According to HSE06@PBE, the (10-10) surface of Al6SbAs5 [P31m] (6.1 Å film) has an E_vac − E_VBM of 5.63 eV.
According to DFT-LDA, the (100) facet of rock-salt germanium telluride (slab thickness = 12.0 Å) (remark: doubtful: the cell's symmetry or starting geometry may have kept it from a lower structure) has an E_vac − E_VBM of 4.46 eV.
According to PBE+D3(BJ), the (11-20) facet of copper indium oxide [P3m1, No. 156] (slab thickness = 3.5 Å) has an E_vac − E_VBM of 4.88 eV.
According to HSE06 hybrid DFT, the (100) facet of alpha-rubidium tetrafluoroaluminate [P4/mbm, No. 127] (slab thickness = 10.4 Å) has an E_vac − E_VBM of 9.06 eV.
At the PBEsol+D3(BJ) level, a sheet of Bi6Sb2SeS11 (remark: doubtful: the k-points may have missed a band edge, or a crossing of bands) shows an E_vac − E_VBM of 6.40 eV.
According to PBE+D4, the (010) facet of ordered Ga₀.₆Al₀.₄P [Cm, No. 8] (slab thickness = 5.7 Å) has an E_vac − E_VBM of 5.51 eV.
At the GGA-PBEsol level, the (11-20) surface of MgCdZn2S4 [P3m1] (9.8 Å film) shows an E_vac − E_VBM of 6.00 eV.
At the GGA-PBEsol level, the (010) facet of Sr2PbO4-type cadmium stannate (slab thickness = 5.0 Å) shows an E_vac − E_VBM of 5.71 eV.
According to BLYP, the (100) facet of Ga₅PAs₂Sb₂ [Imm2, No. 44] (slab thickness = 6.3 Å) has an E_vac − E_VBM of 4.53 eV.
According to GGA-PBE, the (101) facet of bismuth oxytelluride [I4/mmm, No. 139] (slab thickness = 11.3 Å) has an E_vac − E_VBM of 3.89 eV.
According to GGA-PBE, the (001) surface of Al2Si2O7 [C2/c] (8.8 Å film) has an E_vac − E_VBM of 6.61 eV.
At the MS2 level, the (11-20) facet of ordered CdS₀.₆Se₀.₄ [R3m, No. 160] (slab thickness = 8.5 Å) shows an E_vac − E_VBM of 6.07 eV.
In the lab, HgSe (F-43m) shows an ionisation energy of 5.8 eV (photoelectric threshold). At the DFT-LDA level, the (110) facet of zinc-blende mercury selenide [F-43m, No. 216] (slab thickness = 6.5 Å) shows an E_vac − E_VBM of 5.52 eV.
At the DFT-LDA level, the (11-20) facet of Al₂NP [P3m1, No. 156] (slab thickness = 3.5 Å) shows an E_vac − E_VBM of 5.86 eV.
According to PBE+D3(BJ), a 2D sheet of In₂PBr [Pmn2₁, No. 31] (2-layer) (remark: doubtful: the k-points may have missed a band edge, or a crossing of bands) has an E_vac − E_VBM of 5.69 eV.
At the PBE+D3(BJ) level, a 2D sheet of BiSbSeTe₂ [Pm, No. 6] (1-layer slab) (remark: doubtful) shows an E_vac − E_VBM of 5.09 eV.
At the PBE+D3(BJ) level, the (10-10) facet of wurtzite aluminum phosphide (slab thickness = 6.6 Å) shows an E_vac − E_VBM of 5.63 eV.
According to GGA-PBE, the neutral V(H) defect in a sheet of lithium hydroxide (cell size N_atoms = 24) (remark: doubtful) has an E_vac − E_VBM of 5.36 eV.
According to optB86b-vdW, the (110) surface of cristobalite-like GeSe2 [I-42d] (6.1 Å film) has an E_vac − E_VBM of 5.79 eV.
When TiO2 (P42/mnm) is measured, the ionisation energy is 7.57 eV (single crystal, (001) face, UPS work function plus XPS valence-band edge). At the GGA-PBEsol level, the (001) facet of baddeleyite-type titanium dioxide [P2₁/c, No. 14] (slab thickness = 9.9 Å) (remark: doubtful: the cells may differ in a second way, such as a distortion that only some of them made, so their differences needn't come from the stated change) shows an E_vac − E_VBM of 7.69 eV.
At the r2SCAN+D3(BJ) level, the (010) facet of In₂GaAlSb₄ [Cm, No. 8] (slab thickness = 6.8 Å) shows an E_vac − E_VBM of 4.89 eV.
At the revPBE+D3 level, the (110) surface of antifluorite Na2S [Fm-3m] (13.9 Å film) shows an E_vac − E_VBM of 4.45 eV.
At the HSE06 hybrid DFT level, the (100) facet of InGaS₃ [C2/m, No. 12] (slab thickness = 8.0 Å) shows an E_vac − E_VBM of 7.51 eV.
According to HSEsol, a sheet of AlBN2 has an E_vac − E_VBM of 6.30 eV.